According to MACE-MPA-0 (machine-learned potential), intermetallic Au₃Ag₆In₂ (space group C2/m) has a volume of 19 Å³/atom.
According to EV93, intermetallic FeZn₆ (space group Fm-3m) (+2% isotropic strain within the (111) plane) has a net moment of 0.2 μB/atom.
According to LDA, intermetallic Cu₃Ga (space group Fm-3m) has a density of states within about 0.2 eV of the Fermi level of 0.254 states/eV per atom and a mean Fermi velocity of 12.15 10⁵ m/s.
According to r²SCAN, NbMoCr₃C₂ (niobium molybdenum chromium carbide) (space group Cm) (uniaxially strained by +1% along [001]) has a longest distance from Cr to its first shell of neighbours of 2.348 Å and a mean transverse strain of -0.326 %.
According to sX-LDA, Ba2HgMoO6 (space group Fm-3m) has a reflectance at 589 nm of 15.92 %, a refractive index at 589 nm of 2.328, an extinction coefficient at 589 nm of 0.000, a refractive index at 193 nm of 0.907 and an extinction coefficient at 193 nm of 1.192.
At the PET-OMAD-S (machine-learned potential) level, intermetallic Sc₂Au₂Zn₃ (space group C2/m) (+2.4% isotropic strain within the (100) plane) shows a volume of 18 Å³/atom.
As measured, unstrained FePt3 (Pm-3m) has an ordered moment of 3.3 μB (for Fe). According to r²SCAN, L12 FePt3 (space group Pm-3m) (+1.6% biaxial strain in the (001) plane, other dimensions held) (remark: not the ground state) has a density of states within about 0.2 eV of the Fermi level of 0.570 states/eV per atom, a mean Fermi velocity of 4.866 10⁵ m/s, a spin polarisation near the Fermi level of -12.81 % and a largest spin moment on one atom of 3.689 μB.
Experimentally, TiGe2 (Fddd) has a volume of 15.97 Å³/atom (diffraction). At the PET-MAD-S 1.6 (machine-learned potential) level, C54 TiGe₂ shows a volume of 16 Å³/atom.
At the GGA-PBEsol level, intermetallic HfMnCoPt (space group Pmmm) shows a lattice constant a of 3.660 Å, a lattice constant b of 3.868 Å, a lattice constant c of 4.045 Å, a density of 14.13 g/cm³, a mean distance to the nearest neighbour of 2.662 Å and a shortest distance from Mn to its first shell of neighbours of 2.662 Å.
According to GGA-PBEsol, BaBi₂HfO₆ (barium bismuth hafnium oxide) (space group R3) has a calculated smallest direct gap of 2.977 eV.
At the optB88-vdW level, NbNa₃Se₂Te₂ (space group Fmm2) (remark: doubtful: it includes the strain energy of another functional's geometry) shows an energy of formation of -0.8 eV/atom.
According to GGA-PBEsol, Cs₂LuScS₄ (cesium lutetium scandium sulfide) (space group R-3m) has a volume of 26 Å³/atom.
At the PET-MAD-S 1.6 (machine-learned potential) level, In5AsSb4 (space group R-3m) (remark: without LO-TO splitting) shows a top optical phonon of 120 cm-1.
According to GGA-PBEsol, Zr₂Te (zirconium telluride) (space group Cmcm) has a density of 7.971 g/cm³, a mean distance to the nearest neighbour of 2.997 Å, a lattice constant a of 3.691 Å, a lattice constant b of 14.43 Å, a lattice constant c of 4.849 Å and a mean distance from the Zr site to its 10 nearest neighbours of 3.077 Å.
According to r²SCAN, Sc₆Zn₆SnGe₂ (scandium zinc tin germanide) (space group C2/m) has a volume of 18 Å³/atom.
According to HSEsol, In₄HgP₄Te (space group R3m) has a calculated band gap of 0.2 eV.